GGA-PBE predicts that CrSb$_2$ (space group No. 58) (remark: not the ground state) has a density of states within about 0.2 eV of the Fermi energy of 0.477 states/eV per atom, a spin polarization P close to the Fermi level of -6.70 % and a max. atomic spin moment m$_s$ of 2.816 Bohr magnetons. In experiments on CrSb2 (Pnnm), the ordered moment is 1.94 μB (marcasite, for Cr, neutron diffraction). GGA-PBE gives W3Ge2Si4 (space group C2/m) (remark: doubtful) a density of states within about 0.2 eV of the Fermi energy of 0.132 states/eV per atom. GGA-PBE gives the (110) surface plane of β-ZrSi (space group No. 63) (14.0 Å film) a density of states within about 0.2 eV of the Fermi energy of 0.633 states/eV per atom. r2SCAN+SOC predicts that the (10-10) surface of Hf2CN (space group P-3m1) (8.2 Å film) has a density of states within about 0.2 eV of the Fermi energy of 0.529 states/eV per atom.